Simulation summary

Li$_{6}$CSe (space group P$\bar{6}$m2), at 6 GPa; DFT-PBEsol; cell volume per atom: 11.5 Å^3/atom
2H-silicon carbide, -0.5% biaxial strain in the (0001) plane; DFT (LDA); calculated band gap: 2.08 eV; vs experiment: unstrained SiC (2H, P63mc): band gap 3.3 eV
Si$_{5}$C$_{3}$Ge$_{2}$ (space group I$\bar{4}$m2), +2.4% uniaxial strain along [001]; DFT-PBE (remark: doubtful); elastic strain energy: 3.956 meV/atom
AlN (space group F-43m); DFT-PBE; aggregate compressional wave velocity V$_{P}$: 10.48 km s⁻¹; polycrystalline transverse sound velocity: 6.172 km s⁻¹; Debye temperature (elastic): 925.7 K; vs experiment: AlN (P63mc): longitudinal speed of sound 10.92 km/s (single crystal, average of measured single-crystal elastic constants); AlN (wurtzite, P63mc): transverse speed of sound 6333 m/s, or 6.333 km/s, Debye temperature 950 K (0 K, calorimetric)
Rb$_{4}$VS$_{4}$ (space group P$\bar{4}$3m); MACE-MPA-0 (machine-learned potential); G$_{H}$: 4.36 GPa; Young's modulus (Voigt–Reuss–Hill average): 11.26 GPa; elastic stiffness coefficient c$_{11}$: 22.22 GPa; elastic stiffness coefficient c$_{12}$: 2.31 GPa; elastic stiffness coefficient c$_{44}$: 2.32 GPa; ν (Hill average): 0.290
AlBN$_{2}$ (space group Cm), +1% biaxial strain in the (001) plane; DFT-PBE; unit cell dimension a: 11.51 Å; cell length b: 2.702 Å; unit cell dimension c: 4.894 Å; ρ$_{calc}$: 3.038 g cm⁻³; mean nearest-neighbour distance: 1.596 Å; shortest Al–neighbor distance in the first coordination shell: 1.868 Å
thortveitite-type zinc pyrovanadate, -2.4% uniaxial strain along [100]; rSCAN (remark: doubtful); m$_{h}$* (harmonic average over directions): 2.736 m₀
SnPb$_{5}$Ge$_{6}$ (space group P$\bar{4}$m2); revPBE (remark: doubtful); electronic DOS in a window of about ±0.4 eV centered on the Fermi energy: 0.202 states/eV per atom
CuZn (space group R$\bar{3}$m), +1.5% biaxial strain in the (0001) plane; DFT-PBE (remark: doubtful); elastic strain energy: 4.181 meV/atom
Sn$_{2}$SH$_{2}$ (space group C2/m); rev-vdW-DF2; ρ$_{calc}$: 4.776 g cm⁻³; mean nearest-neighbour distance: 2.107 Å; unit cell dimension a: 9.114 Å; cell length b: 7.482 Å; unit cell dimension c: 5.547 Å; conventional-cell β: 93.45 °
SbB2As3 (space group P-6m2), +2% biaxial strain in the (0001) plane; PBE+D3(BJ); calculated band gap: 0.00 eV
Ta$_{4}$SSe$_{7}$ (space group P3m1); DFT (LDA) (remark: doubtful: it includes the strain energy of another functional's geometry); formation energy: -0.89 eV atom⁻¹
AlIn$_{4}$GaTe$_{3}$Se$_{3}$, free-standing 2D crystal, +0.75% biaxial strain in its plane; DFT-PBE (remark: doubtful); electron affinity: 4.06 eV
Ta$_{2}$Nb$_{2}$WB$_{5}$ (space group R$\bar{3}$m); PET-OMat-S (machine-learned potential); cell volume per atom: 12.0 Å^3/atom
Ba$_{3}$Mn$_{4}$Bi$_{6}$Sb$_{2}$ (space group Pbam); DFT-PBE; cell volume per atom: 32.0 Å^3/atom
Al$_{3}$Fe (space group Pm$\bar{3}$m); MACE-MPA-0 (machine-learned potential); G$_{H}$: 52.55 GPa; Young's modulus (Voigt–Reuss–Hill average): 138.7 GPa; elastic stiffness coefficient c$_{11}$: 182.5 GPa; elastic stiffness coefficient c$_{12}$: 100.8 GPa; elastic stiffness coefficient c$_{44}$: 62.19 GPa; ν (Hill average): 0.320; vs experiment: Al3Fe (C2/m): Young's modulus 136 GPa
MgCd$_{2}$ZnS$_{4}$ (space group Pmmm), at 3 GPa; DFT-PBE; calculated band gap: 0.24 eV
1T-hafnium diselenide (space group P$\bar{3}$m1); r2SCAN0; calculated minimum vertical band gap: 3.041 eV; vs experiment: smallest direct gap 2.02 eV (1T, reflectivity)
Cr2AlGaO6 (space group R3); DFT-PBEsol (remark: not the ground state); ρ$_{calc}$: 5.250 g cm⁻³; mean nearest-neighbour distance: 1.911 Å; unit cell dimension a: 4.941 Å; unit cell dimension c: 13.31 Å; mean bond length between the Cr site and its 6 nearest neighbours: 1.983 Å
ScGaN$_{2}$ (space group P3m1), -2% biaxial strain in the (11-20) plane; DFT-PBE; elastic strain energy: 7.507 meV/atom; mean in-plane stress (negative in compression): -4.318 GPa
Y3Sc2InN6 (space group Pm); DFT-PBEsol; calculated minimum vertical band gap: 0.498 eV
NbSiC2 (space group P63mc); SevenNet-l3i5 (machine-learned potential); elastic stiffness coefficient c$_{44}$: 33.48 GPa; ν (Hill average): 0.350; aggregate compressional wave velocity V$_{P}$: 7.295 km s⁻¹; polycrystalline transverse sound velocity: 3.501 km s⁻¹; Debye temperature (elastic): 506.1 K
Ba3TaTi2O9 (space group P4/mmm); WC (remark: doubtful: it includes the strain energy of another functional's geometry); formation energy: -3.34 eV atom⁻¹
tantalum disulfide, free-standing 2D crystal, +1.6% biaxial strain in its plane; DFT (LDA); electron work function: 5.27 eV